At the r²SCAN level, Mg<sub>10</sub>GdY in C2/m shows a volume of 24.6 Å³/atom. At the BLYP level, CaYNO in P4/mmm shows a volume of 15.0 Å³/atom. At the PET-MAD-S 1.6 (machine-learned potential) level, SrCaCu2 in Fm-3m shows a volume of 24.2 Å³/atom. At the HSE level, HgMg<sub>5</sub>S<sub>4</sub>Te<sub>2</sub> in R3 shows a volume of 26.5 Å³/atom. At the PET-OMAD-S (machine-learned potential) level, Hf<sub>3</sub>TiS<sub>8</sub> in C2/m shows a volume of 20.6 Å³/atom. At the r²SCAN+D3(BJ) level, Ba2Zn2O2SeTe in P3m1 shows a volume of 24.1 Å³/atom. According to SG4, RbTe in Pbam has a volume of 38.1 Å³/atom. According to HSE, Pd<sub>2</sub>Cu<sub>3</sub> in C2/m has a volume of 13.3 Å³/atom. At the PET-OMat-S (machine-learned potential) level, Pt<sub>3</sub>Pd<sub>3</sub>Ag<sub>3</sub>CdIn<sub>2</sub> in Cmm2 shows a volume of 17.1 Å³/atom. At the r²SCAN level, Cu2In in C2/c shows a volume of 14.8 Å³/atom. According to HSE, BaCuSn<sub>3</sub> in I4mm (-1% biaxial strain in the (100) plane) has a volume of 27.1 Å³/atom. According to HSE, cubic perovskite BaTiO<sub>3</sub> has a volume of 12.6 Å³/atom. In experiments on BaTiO3 (Pm-3m), the volume is 13.14 Å³/atom (298 K, diffraction). At the r²SCAN+D3(BJ)-ATM level, TiZr<sub>2</sub>N in Immm shows a volume of 16.8 Å³/atom. At the MACE-MPA-0 (machine-learned potential) level, Ru<sub>3</sub>NiAl<sub>4</sub> in Pmmm shows a volume of 13.2 Å³/atom. At the MACE-MPA-0 (machine-learned potential) level, Mn<sub>2</sub>CoSn in F-43m (+1.2% uniaxial strain along [111]) shows a volume of 13.9 Å³/atom. At the GGA-PBEsol level, Ba<sub>2</sub>ZrPbO<sub>6</sub> in I4/m shows a volume of 15.0 Å³/atom. According to HISS, TiGaSi in Cmcm (-1.2% biaxial strain in the (001) plane) has a volume of 14.3 Å³/atom. At the SG4 level, Zn<sub>2</sub>InGa in P4/mmm shows a volume of 17.8 Å³/atom. According to r²SCAN, MnPd2In in Fm-3m has a volume of 16.2 Å³/atom. According to PET-MAD-S 1.6 (machine-learned potential), TiMo3C2N2 in I4/mmm has a volume of 10.1 Å³/atom. According to r²SCAN, K<sub>2</sub>ZrF<sub>6</sub> in P-31m has a volume of 18.2 Å³/atom. In the lab, K2ZrF6 (Cmcm) shows a volume of 14.46 Å³/atom (diffraction). At the r²SCAN level, InAlAsSb in P-4m2 shows a volume of 28.8 Å³/atom. According to GGA-PBEsol, HfScTi<sub>2</sub>P<sub>2</sub> in P4mm has a volume of 15.8 Å³/atom. At the PET-OMAD-S (machine-learned potential) level, Rb<sub>3</sub>TeF in Pm-3m shows a volume of 32.9 Å³/atom. At the LDA level, Sc<sub>3</sub>AlN<sub>4</sub> in Amm2 shows a volume of 13.3 Å³/atom. According to HSE, CdSnZn<sub>2</sub>Te<sub>4</sub> in C2/m (+1% biaxial strain in the (010) plane) has a volume of 26.8 Å³/atom. At the r²SCAN+SOC level, Zr4AgGa in I422 shows a volume of 20.8 Å³/atom. According to r²SCAN-L, SiS<sub>2</sub> in P3<sub>2</sub>21 (at 1.5 GPa) has a volume of 20.6 Å³/atom. Measurements on SiS2 (I-42d) at ambient pressure find a volume of 21.34 Å³/atom (diffraction). According to GGA-PBEsol, CoGe in Pnma (-2% biaxial strain in the (010) plane) has a volume of 12.7 Å³/atom. At the LDA level, MoAs<sub>2</sub> in C2/m shows a volume of 16.3 Å³/atom. When MoAs2 (C2) is measured, the volume is 16.77 Å³/atom (diffraction). At the r²SCAN level, IrGa in P6<sub>3</sub>/mmc shows a volume of 15.7 Å³/atom. Experiment gives IrGa (Pm-3m) a volume of 13.55 Å³/atom (diffraction). At the HSE level, ScAgSnS3 in Cmc21 shows a volume of 23.1 Å³/atom.